Computed values

formula, space group, functional, remark, result, lab value
NaYS2, R-3m, r2SCAN+rVV10, -, calculated E_g^dir 3.48 eV, -
B₂S₃, "Cm, no. 8", HSE06 hybrid DFT, -, calculated E_g^dir 3.50 eV, -
MgCs₂H₄, "I4/mmm, no. 139", HSE06 hybrid DFT, -, calculated E_g^dir 4.26 eV, -
Rb2Se, Pnma, HSE06 hybrid DFT, -, calculated E_g^dir 2.64 eV, -
YIO₄, "Cmcm, no. 63", HSE06 hybrid DFT, -, calculated E_g^dir 4.93 eV; calculated band gap including spin-orbit coupling 4.76 eV, -
TaScMg₂O₆, "R3, no. 146", HSE06 hybrid DFT, -, calculated E_g^dir 6.26 eV, -
KCsCl₂, "P4/mmm, no. 123", HSE06 hybrid DFT, -, calculated E_g^dir 6.65 eV, -
SnNaBr₃, "R3c, no. 161", HSE06 hybrid DFT, -, calculated E_g^dir 3.11 eV, -
ICl₃, "P1̄, no. 2", HSE06 hybrid DFT, -, calculated E_g^dir 2.65 eV, -
Zn4P2Se, P42/nmc, HSE06 hybrid DFT, -, calculated E_g^dir 1.72 eV, -
RbTiF5, C2/m, HSE06 hybrid DFT, -, calculated E_g^dir 6.43 eV, -
alpha-MnSe, -, HSE06 hybrid DFT, -, calculated E_g^dir 3.07 eV, MnSe (F-43m): band gap 3.4 eV (film)
TlAsS₂, "R3̄, no. 148", HSE06 hybrid DFT, -, calculated E_g^dir 2.11 eV, "TlAsS2 (lorandite, P21/c): band gap 1.8 eV"
K2NbVO6, Amm2, HSE06 hybrid DFT, -, calculated E_g^dir 4.12 eV, -
MoCaBa₂O₆, "Fm3̄m, no. 225", HSE06 hybrid DFT, -, calculated E_g^dir 3.53 eV, -
LiNa₅B₂P₄, "P1̄, no. 2", HSE06 hybrid DFT, -, calculated E_g^dir 2.64 eV, -
RbSbSe₂, "C2/c, no. 15", HSE06 hybrid DFT, -, calculated E_g^dir 2.11 eV, -
Ti₂NdLiO₆, "Pmc2₁, no. 26", HSE06 hybrid DFT, 4f levels left out, calculated E_g^dir 4.81 eV, -
Ti₈Nd₈O₁₉Se₉, "P4/mmm, no. 123", HSE06 hybrid DFT, 4f levels left out, calculated E_g^dir 1.28 eV, -
CaCCl, "C2/m, no. 12", r2SCAN meta-GGA, -, calculated E_g^dir 3.71 eV, -
ZnTl₄Cl₆, "R3̄c, no. 167", HSE06 hybrid DFT, -, calculated E_g^dir 4.16 eV; calculated band gap including spin-orbit coupling 3.82 eV, -
BaCaH2I2, P4mm, HSE06 hybrid DFT, -, calculated E_g^dir 3.81 eV, -
InGa2AsTe3, Cm, r2SCAN+rVV10, -, calculated E_g^dir 1.10 eV, -
BaRa₃I₈, "Pm3̄m, no. 221", HSE06 hybrid DFT, -, calculated E_g^dir 4.60 eV, -
TlCsCO₃, "P3m1, no. 156", HSE06 hybrid DFT, -, calculated E_g^dir 2.69 eV, -
Sn₂MgCaO₆, "R3, no. 146", HSE06 hybrid DFT, -, calculated E_g^dir 4.71 eV, -
chalcopyrite GaCuSe₂, -, HSE06 hybrid DFT, -, calculated E_g^dir 1.35 eV, band gap 1.7 eV (experimental value quoted from Samanta)
KLiS, P4/nmm, HSE06 hybrid DFT, -, calculated E_g^dir 4.20 eV, -
Cu₃Na₃P₂, "R3̄m, no. 166", HSE06 hybrid DFT, -, calculated E_g^dir 1.33 eV, -
cubic double perovskite WZnSr₂O₆, -, HSE06 hybrid DFT, -, calculated E_g^dir 4.64 eV, -
KBH₄, "R3m, no. 160", HSE06 hybrid DFT, -, calculated E_g^dir 7.45 eV, -
BaCuInSe3, Cmcm, HSE06 hybrid DFT, -, calculated E_g^dir 0.81 eV, -